Simulation summary

We ran DFT-r2SCAN on BaZn2GaP (I4mm) and found that its near-Fermi-level density of states (DOS, window half-width ≈ 0.4 eV) is 0.170 states/eV per atom. We ran DFT-PBEsol on AsC2Hf4Sb (P-6m2, hexagonal) and found that its minimum optical phonon frequency ω_min at the Γ point (imaginary modes negative) is 67.75 1/cm. When a neutral Ir vacancy in La8Ir3RhAu3 (R-3m) (30-atom cell, from the pure elements) is calculated with BLYP (remark: doubtful: it includes the strain energy of another functional's geometry), the E_form is 2.2 eV. When Ge3S8Si (P1, triclinic) is calculated with PET-MAD-S 1.6+D3(BJ) (machine-learned potential), the isotropic shear modulus μ (Hill approximation) is 10.17 GPa, the Hill Young's modulus EH is 25.37 GPa, the ω_max(Γ) of the simulation cell is 548.6 1/cm, the enthalpy of mixing ΔH_mix from the P21/c end members SiS2 and GeS2 is 0.105 meV atom⁻¹ and the Hill-averaged Poisson ratio is 0.248. We ran DFT-r2SCAN on the (010) face of GaRhZn2 (P21/m, monoclinic) (6.2 Å thick layer) and found that its near-Fermi-level density of states (DOS, window half-width ≈ 0.2 eV) is 0.492 states/eV per atom. When a substitutional Pt impurity at the Ni site (site 2 of 3) in Fe2Ni3Pd3 (Pmmm, orthorhombic) (1/12 substitution) is calculated with DFT-PBEsol, the substitution energy E_sub is -0.2 eV. When GaI4K2Na (P2/m, monoclinic) is calculated with DFT-HSE06, the computed largest eigenvalue gap in the neighborhood of the Fermi level is 3.849 eV and the computed ε(lowest unoccupied) − ε(highest occupied) is 3.849 eV. When Ta3WIr4 (Pmmm) is calculated with DFT (LDA), the near-Fermi-level density of states (DOS, window half-width ≈ 0.4 eV) is 0.657 states/eV per atom. We ran DFT (LDA) on N substituting for C in Si7C (I-42m) (1 in 8) and found that its computed ε(lowest unoccupied) − ε(highest occupied) is 0.000 eV and its computed largest eigenvalue gap in the neighborhood of the Fermi level is 0.208 eV. We ran HSE06+D3(BJ) on the neutral Pt vacancy in Pt2Se10Ta2Zr (P-3m1, trigonal) (45-atom cell, μi = μi(pure element)) (remark: doubtful: it includes the strain energy of another functional's geometry) and found that its E_form is 3.9 eV. When the (100) face of Ge2Si (P21, monoclinic) (film thickness: 11.7 Å, termination: H) is calculated with DFT (LDA), the conduction band minimum below the vacuum level is 3.9 eV. When B2CS (I-42d) is calculated with r2SCAN+rVV10, the hole effective mass mh* harmonically averaged over directions is 0.325 mₑ. We ran HISS on a (100) surface slab of GeZr2 (t ≈ 10 Å, outermost Zr atoms replaced with Hf) and found that its E_vac − EF is 3.9 eV. We ran PET-OMat-S (machine-learned potential) on neutral antisite Ga on the Si sublattice in Ga3NiSc3Si2 (P31m, trigonal) (27-atom cell, μi = μi(pure element)) and found that its E_form is 0.1 eV. When the (010) face of As2Cs2In2O (C2/m, monoclinic) (6.5 Å thick layer) is calculated with DFT-PBEsol, the ionization potential is 3.9 eV. When a substitutional Bi impurity at the Sn site (next to 3 Ge and 1 Sn) in Ge6SiSn5 (P1, triclinic) (1/10 substitution) is calculated with rev-vdW-DF2 (remark: doubtful: it includes the strain energy of another functional's geometry), the substitution energy E_sub is 0.5 eV. We ran DFT-PBEsol on the (001) face of roterbärite (BiCuPdSe3) (13.3 Å thick layer) and found that its surface energy is 0.3 J m-2. We ran DFT-r2SCAN on Ir substituting for Ta in Ba2BiTaO6 (R-3) (1 in 4) and found that its cell spin magnetic moment is 2 μ_B and its largest single-site spin moment (m_max) is 1.022 μ_B. When NaCl-type SeSn is calculated with mBEEF, the V/N is 27 Å3/atom. Measurements on it find a volume of 27.27 Å³/atom (diffraction). When the (110) face of Al2NiRh (Fm-3m, cubic) (4.1 Å thick layer) is calculated with DFT-HSE06, the near-Fermi-level density of states (DOS, window half-width ≈ 0.2 eV) is 0.467 states/eV per atom. When HfPtS6Sn (P3m1, trigonal) is calculated with DFT (LDA), the computed largest eigenvalue gap in the neighborhood of the Fermi level is 0.621 eV and the computed ε(lowest unoccupied) − ε(highest occupied) is 0.621 eV. When a (010) surface slab of Nb3Ru (film thickness ~9 Å, {110}-oriented with respect to the parent cubic axes) is calculated with SG4, the computed band gap is 0.0 eV. When the neutral C vacancy in AuC2SiTa4 (P-6m2, hexagonal) (32-atom cell, μi = μi(pure element)) is calculated with DFT-r2SCAN, the E_form is 2.6 eV. We ran HISS+SOC on the (010) surface of IrAsTe (P21/c) (12.3 Å film) and found that its computed band gap is 0.7 eV.